Computed values

formula & symmetry & case & method & remark & result & measured \\
\hline
ε-Cu$_{3}$Sn & Pmmn, #59 & uniaxial [010] strain of -1.2% & DFT-PBEsol & - & volume per atom 13.8 A^3/atom & unstrained Cu3Sn (Pmmn): volume 14.05 Å³/atom (diffraction) \\
tantalum manganese gallium carbide TaMnGaC & P$\bar{6}$m2, #187 & - & DFT-PBEsol & - & electronic density of states near the Fermi level (within about 0.2 eV) 0.631 states/eV per atom; spin polarization near the Fermi level -14.80 %; highest spin moment of any atom 0.710 μB & - \\
Hf$_{4}$AuGeC$_{2}$ & P$\bar{6}$m2, #187 & (0001) biaxial strain, ε = +1.5% & DFT (LDA) & - & electronic density of states near the Fermi level (within about 0.2 eV) 0.451 states/eV per atom & - \\
Pb$_{2}$Zn$_{2}$SeTe$_{3}$ & P$\bar{4}$m2, #115 & - & HSEsol & - & electron band mass 0.84 m₀ & - \\
Ag$_{2}$ZnAsSeS$_{3}$ & P1, #1 & - & DFT-r2SCAN & - & volume per atom 22.9 A^3/atom & - \\
C$_{8}$H$_{18}$N$_{2}$S$_{4}$ & C2/m, #12 & - & SevenNet-0+D3(BJ) (machine-learned potential) & doubtful: it relaxed to a cell whose proportions differ from the given one's by over 8% & enthalpy of formation -0.22 eV atom⁻¹ & - \\
niobium tungsten boride NbWB$_{2}$ & Amm2, #38 & - & DFT (LDA) & - & electronic density of states near the Fermi level (within about 0.4 eV) 0.356 states/eV per atom & - \\
intermetallic TiPtPb & F$\bar{4}$3m, #216 & - & PET-OMat-S+D3(BJ) (machine-learned potential) & - & bulk modulus 139 GPa & - \\
elpasolite-type Cs$_{2}$KBiBr$_{6}$ & - & - & DFT-PBEsol & - & calculated lowest direct bandgap 3.383 eV & - \\
Ag$_{2}$ZnSnS$_{2}$Te$_{2}$ & Ama2, #40 & - & DFT (LDA) & doubtful: it includes the strain energy of another functional's geometry & configurational energy (Fmm2 ordering taken as zero) 50.45 meV/atom & - \\
Mg$_{4}$CoSTe$_{4}$ & I$\bar{4}$, #82 & - & GW (G0W0@HSE06) & - & calculated band-gap energy 3.47 eV & - \\
SnPb3S2SeTe & I4mm & - & SCAN+rVV10 & doubtful: the gap is so narrow that the bands may be crossed or inverted & calculated lowest direct bandgap 0.102 eV & - \\
scandium sodium indium selenide Sc$_{2}$NaInSe$_{4}$ & P2/m, #10 & - & PET-MAD-S 1.6 (machine-learned potential) & without LO-TO splitting & highest-frequency Γ mode without LO–TO splitting 283 cm⁻¹ & - \\
gallium titanium oxide Ga$_{4}$TiO$_{8}$ & C2/m, #12 & - & GFN1-xTB (tight binding) & doubtful: it relaxed to a cell whose proportions differ from the given one's by over 8% & volume per atom 11.5 A^3/atom & - \\
ThCr2Si2-type SmCo2P2 & - & +1.6% uniaxial strain along [001], other dimensions held & DFT-PBEsol & - & magnetization M 1.36 μB/atom & - \\
magnesium zirconium titanium oxide Mg$_{2}$ZrTiO$_{6}$ & R3, #146 & +2.4% equibiaxial strain in (11$\bar{2}$0), other strain components zero & DFT-r2SCAN & - & mean NN distance 1.980 Å; shortest O–X distance (X in the first shell) 1.879 Å; longest O bond length in the first coordination shell 2.280 Å & - \\